When orthorhombic Cs9Ni8O17 (space group Imm2, No. 44) is calculated with r2SCAN+U, the maximum on-site magnetic moment is 0.88 μB, the volume magnetization μ0M is 0.00 T and the min(E_non-FM) − EFM is -6 meV per magnetic atom.
We ran r2SCAN on tetragonal RbFeF3 (space group P4/mmm, No. 123) and found that its maximum on-site magnetic moment is 3.41 μB, its volume magnetization μ0M is 0.00 T and its min(E_non-FM) − EFM is -68 meV per magnetic atom. In the lab, RbFeF3 (Pm-3m) shows an ordered moment of 4.6 μB (for Fe). In the lab, RbFeF3 (phase not stated) shows a saturation moment per atom of 0.103 μB (1.46 K, weak spontaneous moment).
When Mn5O5(OH)3Br2 (space group Pm) is calculated with PBE, the maximum on-site magnetic moment is 3.06 μB, the volume magnetization μ0M is 0.00 T and the min(E_non-FM) − EFM is -94 meV per magnetic atom.
We ran r2SCAN on tetragonal LiTiVO4 (space group P4122, No. 91) and found that its maximum on-site magnetic moment is 1.41 μB, its volume magnetization μ0M is 0.00 T and its min(E_non-FM) − EFM is -12 meV per magnetic atom.
We ran r2SCAN+rVV10 on cubic Fe3Co3Si2 (space group Pn-3m, No. 224) and found that its maximum on-site magnetic moment is 2.93 μB, its volume magnetization μ0M is 1.49 T, its absolute spin polarisation at the Fermi level is 99 % and its min(E_non-FM) − EFM is 150 meV per magnetic atom. In experiments on Fe1.5Co1.5Si (alloy, Fm-3m), the saturation moment per atom is 1.405 μB (1.8 K, SQUID magnetometry).
When hexagonal Ba3NiFe2O9 (space group P63mc, No. 186) is calculated with r2SCAN, the maximum on-site magnetic moment is 3.54 μB, the volume magnetization μ0M is 0.50 T and the min(E_non-FM) − EFM is 2 meV per magnetic atom.
We ran r2SCAN on hexagonal RbGdPt6B2 (space group P6/mmm, No. 191) and found that its maximum on-site magnetic moment is 7.04 μB, its volume magnetization μ0M is 0.00 T, its absolute spin polarisation at the Fermi level is 0.0 % and its min(E_non-FM) − EFM is -1 meV per magnetic atom.
When monoclinic MnFeO2 (space group C2/m, No. 12) is calculated with r2SCAN+U+rVV10, the maximum on-site magnetic moment is 4.23 μB, the volume magnetization μ0M is 0.00 T and the min(E_non-FM) − EFM is -62 meV per magnetic atom.
We ran r2SCAN on orthorhombic AuTiF6 (space group Cmmm, No. 65) and found that its maximum on-site magnetic moment is 0.60 μB, its volume magnetization μ0M is 0.00 T and its min(E_non-FM) − EFM is -20 meV per magnetic atom.
We ran r2SCAN on monoclinic Na2CoO3 (space group C2/m, No. 12) and found that its maximum on-site magnetic moment is 0.79 μB, its volume magnetization μ0M is 0.00 T and its min(E_non-FM) − EFM is -1 meV per magnetic atom.
We ran r2SCAN on tetragonal Ce2In4GaBi (space group I4/mmm, No. 139) and found that its maximum on-site magnetic moment is 0.98 μB, its volume magnetization μ0M is 0.00 T, its absolute spin polarisation at the Fermi level is 0.0 % and its min(E_non-FM) − EFM is -44.1 meV per magnetic atom.
We ran r2SCAN+U on monoclinic PbNiSi2O6 (space group C2/c, No. 15) and found that its maximum on-site magnetic moment is 1.74 μB, its volume magnetization μ0M is 0.00 T and its min(E_non-FM) − EFM is -2 meV per magnetic atom.
When cubic LiEu2Ir (space group Fm-3m, No. 225) is calculated with r2SCAN, the maximum on-site magnetic moment is 6.77 μB, the volume magnetization μ0M is 1.78 T, the absolute spin polarisation at the Fermi level is 72 % and the min(E_non-FM) − EFM is 10 meV per magnetic atom.
When triclinic CoVI5 (space group P-1, No. 2) is calculated with r2SCAN+U+rVV10, the maximum on-site magnetic moment is 2.60 μB, the volume magnetization μ0M is 0.00 T and the min(E_non-FM) − EFM is -3 meV per magnetic atom.
When rhombohedral FePd(CN)2 (space group R-3m, No. 166) is calculated with r2SCAN, the maximum on-site magnetic moment is 3.23 μB, the volume magnetization μ0M is 0.00 T, the absolute spin polarisation at the Fermi level is 0.0 % and the min(E_non-FM) − EFM is -11.9 meV per magnetic atom.
We ran PBE on monoclinic Mn3FeB4 (space group Pm, No. 6) and found that its maximum on-site magnetic moment is 1.84 μB, its volume magnetization μ0M is 1.26 T, its absolute spin polarisation at the Fermi level is 41 % and its min(E_non-FM) − EFM is 113 meV per magnetic atom.
When tetragonal CsEu2Br4Cl (space group I4/mcm, No. 140) is calculated with r2SCAN+rVV10 (remark: the magnetic order is undecided), the maximum on-site magnetic moment is 6.89 μB, the volume magnetization μ0M is 0.64 T and the min(E_non-FM) − EFM is 0.0 meV per magnetic atom.
When CoMnF4 (space group P2/m) is calculated with r2SCAN+U (remark: the magnetic order is undecided), the maximum on-site magnetic moment is 4.25 μB, the volume magnetization μ0M is 0.79 T and the min(E_non-FM) − EFM is -11 meV per magnetic atom.
We ran r2SCAN on Mn4FePt (space group Cmmm) and found that its maximum on-site magnetic moment is 3.80 μB, its volume magnetization μ0M is 0.00 T, its absolute spin polarisation at the Fermi level is 0.0 % and its min(E_non-FM) − EFM is -208 meV per magnetic atom.
When ScMgB (space group P63/mmc) is calculated with r2SCAN, the maximum on-site magnetic moment is 0.13 μB, the volume magnetization μ0M is 0.08 T, the absolute spin polarisation at the Fermi level is 3 % and the min(E_non-FM) − EFM is 4 meV per magnetic atom.
We ran r2SCAN+U on orthorhombic TlCa2MnO5 (space group Ima2, No. 46) and found that its maximum on-site magnetic moment is 3.08 μB, its volume magnetization μ0M is 0.00 T and its min(E_non-FM) − EFM is -89.5 meV per magnetic atom.
We ran PBE+U on CoMn2F6 (space group C2/m) (remark: the magnetic order is undecided) and found that its maximum on-site magnetic moment is 4.27 μB, its volume magnetization μ0M is 0.64 T and its min(E_non-FM) − EFM is -14 meV per magnetic atom.
We ran r2SCAN+U on orthorhombic Sc2V3F15 (space group Pmm2, No. 25) and found that its maximum on-site magnetic moment is 1.54 μB, its volume magnetization μ0M is 0.00 T and its min(E_non-FM) − EFM is -9 meV per magnetic atom.
When V3Fe4Sn (space group I4/mmm) is calculated with r2SCAN, the maximum on-site magnetic moment is 2.42 μB, the volume magnetization μ0M is 0.50 T and the absolute spin polarisation at the Fermi level is 29 %.